monoclinic As1 S2 Sn6 Te3 (C2/m) by MACE-MPA-0 (machine-learned potential) => V/N 29 Å³ per atom
triclinic As3 In4 Na4 P1 (P1) by SevenNet-l3i5 (machine-learned potential) => V/N 28 Å³ per atom
Mg4LaIr2 (P42/mnm) by PET-OMat-S (machine-learned potential) => V/N 21 Å³ per atom
tetragonal N5 Sc4 Y1 (I4/m) by r2SCAN meta-GGA => V/N 12 Å³ per atom
V5W3 (Cmmm) by DFT (PBEsol) => V/N 14 Å³ per atom
monoclinic Ge1 Ru8 (C2/m) by DFT (PBEsol) (remark: doubtful: it relaxed to a cell whose proportions differ from the given one's by over 8%) => V/N 14 Å³ per atom
HfTa3Pt4Si4 (Pm) by DFT (PBEsol) => V/N 15 Å³ per atom
tetragonal Bi1 Ga2 Ge1 (I-42d) by SevenNet-l3i5 (machine-learned potential) => V/N 27 Å³ per atom
monoclinic Sc2 Se3 (P2<sub>1</sub>/m) by DFT (PBEsol) => V/N 24 Å³ per atom
monoclinic Cr1 Pt2 Ru3 (Pm) by DFT (PBEsol) => V/N 14 Å³ per atom
orthorhombic Ta5 Ti1 W6 (Immm) by DFT (PBEsol) => V/N 16 Å³ per atom
monoclinic N4 Nb1 O2 Ta1 Y2 (Pm) by HSE06 hybrid DFT => V/N 13 Å³ per atom
tetragonal Br5 Cs2 Ge1 I1 (I4mm) by DFT (PBEsol) => V/N 35 Å³ per atom
tetragonal Cl4 Cu3 Li1 (I-42m) by GFN1-xTB (tight binding) => V/N 20 Å³ per atom
Sr4AlGa5 (Amm2) by DFT (PBEsol) => V/N 27 Å³ per atom
trigonal Al2 As2 In1 N1 (P3m1) by PET-OMat-S (machine-learned potential) => V/N 21 Å³ per atom
triclinic Al1 In3 S1 Se3 (P1) by HSE06+D3 => V/N 28 Å³ per atom
orthorhombic Cd1 K1 Mg3 P3 (Pmm2) by PET-MAD-S 1.6+D3(BJ) (machine-learned potential) => V/N 23 Å³ per atom
tetragonal Fe1 Hf6 Ni1 (I4/mmm) by r2SCAN meta-GGA => V/N 19 Å³ per atom
Al2B2Sb3As (Cm) by rev-vdW-DF2 => V/N 22 Å³ per atom
Zn5CdB2P2O14 (P1) by r2SCAN meta-GGA => V/N 11 Å³ per atom
TaRuCoZn (F-43m) by DFT (PBEsol) => V/N 13 Å³ per atom
tetragonal Mg1 Se4 Sn1 Zn2 (I-42m) by DFT-LDA => V/N 26 Å³ per atom
trigonal Mn1 S2 (P-3m1) by r2SCAN+rVV10 => V/N 18 Å³ per atom; vs measured: Mn1 S2 (Pa-3): volume = 18.76 Å³/atom (diffraction)